Computed values

At the DFT-r2SCAN level, LaLuV2O8 (I-4m2) shows a mean atomic volume of 14 Å³/atom.

At the DFT-HSE06 level, Ca2 Cs4 S1 Te3 (Cm) shows a calculated band-gap energy of 3.0 eV.

At the DFT-HSE06 level, Al4 Co1 Pt3 (R3) (under 3 GPa pressure) shows a calculated band-gap energy of 0.0 eV.

At the DFT-PBEsol level, CdPO2Cl (P21/m) shows a mh* (harmonic average over directions) of 1.170 m0.

At the DFT-PBEsol level, Ca1 Mg1 Sr1 Te3 (C2/c) shows a B0 of 40 GPa.

According to DFT-PBEsol, Be2 N3 P1 (Cmc2_1) (under uniaxial strain of +1.5% in the [001] direction) (remark: without LO-TO splitting) has a highest Γ-point phonon frequency of 1006 cm^-1.

According to optPBE-vdW, Cd2OS (P3m1) (at 1.5 GPa) has a mean atomic volume of 21 Å³/atom.

According to DFT-r2SCAN, Ge7 Si4 Sn1 (P3m1) has a lattice parameter a of 3.991 Å, a lattice constant c of 19.80 Å, a density of 4.494 g cm⁻³ and an average nearest-neighbor distance of 2.432 Å.

At the r²SCAN+D3(BJ) level, S2 Se4 Sn2 Zr1 (P3m1) (under uniaxial strain of +2.4% in the [0001] direction) shows a mean atomic volume of 26 Å³/atom.

At the DFT-HSE06 level, monoclinic Cu2SiS3 shows a calculated minimum direct band gap of 2.518 eV. In experiments on it, the band gap is 2.56 eV (powder).

At the PBEsol+D3(BJ) level, Br2 O4 Sr1 (Ccce) (remark: doubtful: it relaxed to a cell whose proportions differ from the given one's by over 8%) shows a heat of formation of -1.2 eV per atom.

According to DFT-PBEsol, Ni2 Pd1 Pt1 Si2 (P4mm) has a stiffness matrix element C33 of 385.1 GPa, a stiffness matrix element C44 of 76.11 GPa, a free-carrier plasma energy averaged over all directions of 3.584 eV, a Drude plasma frequency for light polarized in the basal plane of 3.748 eV, a ħω_p,c of 3.232 eV and a direction-averaged ρλ of 27.15 10⁻¹⁶ Ω m².

At the DFT-r2SCAN level, ordered Mg0.875Zn0.125O (R-3m) shows a lattice parameter a of 2.974 Å, a lattice constant c of 58.26 Å, a density of 4.057 g cm⁻³ and an average nearest-neighbor distance of 2.099 Å.

According to DFT-HSE06, N2 Si1 Zn1 (I-42d) (under 4.5 GPa pressure) has a calculated band-gap energy of 4.6 eV.

According to DFT-HSE06, Ba1 Pt1 Si1 Sn2 (I4mm) has a lowest optical phonon frequency at Γ (imaginary shown as negative) of 89.35 cm^-1.

According to WC, Au3Ag3Sn2 (P-6m2) (on the lattice of Ni3Ag3Sn2) has a N(E) within ~0.2 eV of EF of 0.230 states/eV per atom.

According to DFT-PBEsol, Be1 Hg3 S2 Te2 (Cmm2) has a mean atomic volume of 26 Å³/atom.

At the DFT-HSE06 level, ordered GaAs0.875Sb0.125 (P-4m2) shows a calculated band-gap energy of 1.1 eV.

At the PET-OMAD-S (machine-learned potential) level, Ge1 Pt1 Zr1 (P6_3mc) shows a heat of formation of -1.0 eV per atom.

According to HSE12s, Ba3 Cd2 Mg3 Pd3 Zn1 (Cm) has a N(E) within ~0.4 eV of EF of 0.499 states/eV per atom and an energy of mixing ΔE_mix (reference states: BaMgPdZn and BaMgPdCd, both in space group R3m) of 0.982 meV/atom.

At the DFT-PBEsol level, Hg4Se3Te (Cm) (remark: without LO-TO splitting) shows a highest Γ-point phonon frequency of 168 cm^-1.

At the PET-OMat-S (machine-learned potential) level, As1 Ru1 Ta1 (F-43m) shows a heat of formation of -0.4 eV per atom.

At the PET-OMAD-S (machine-learned potential) level, Ca1 Ga2 Mg1 Pd2 (P-3m1) shows a lowest optical phonon frequency at Γ (imaginary shown as negative) of 54.68 cm^-1.

At the mTASK level, Cd1 Mg1 Se3 Zn1 (Cm) shows a me* of 0.22 m0.

According to DFT-r2SCAN, Br4 Cs1 Li2 Rb1 (Amm2) (remark: doubtful) has a mh* (harmonic average over directions) of 1.290 m0.

At the MACE-MPA-0 (machine-learned potential) level, Ru1 Si2 Zr2 (Immm) shows a mean atomic volume of 17 Å³/atom.

According to DFT-HSE06, Ag1 C2 Rb1 (P4/mmm) has a density of 3.271 g cm⁻³, an average nearest-neighbor distance of 1.949 Å, a lattice parameter a of 4.556 Å, a lattice constant c of 5.316 Å and an average nearest-neighbor distance at the 8-coordinate Rb site of 3.281 Å.

At the PET-OMat-S (machine-learned potential) level, C1 N5 Ti2 W4 (P3m1) shows a B0 of 317 GPa.

At the DFT-r2SCAN level, Cu8 Ni1 Ru3 (P-3m1) shows a N(E) within ~0.4 eV of EF of 0.699 states/eV per atom.

According to DFT-r2SCAN, Ag1 Cd1 Zr2 (P4/mmm) has a density of 8.145 g cm⁻³, an average nearest-neighbor distance of 3.034 Å, a lattice parameter a of 3.083 Å, a lattice constant c of 8.637 Å and an average nearest-neighbor distance at the 12-coordinate Cd site of 3.108 Å.

At the r²SCANh level, Al3 In1 N3 P1 (Pm) (under biaxial strain of -2.25% in the (001) plane) shows a calculated minimum direct band gap of 0.656 eV.

At the DFT (LDA) level, Mo2 W5 (R-3m) shows a mean atomic volume of 15 Å³/atom.